Compound  Space group  Method  Volume [Å³ per atom]  experimental value
CrN  P-6m2  LDA  7.6  CrN (Fm-3m): volume = 8.92 Å³/atom (diffraction)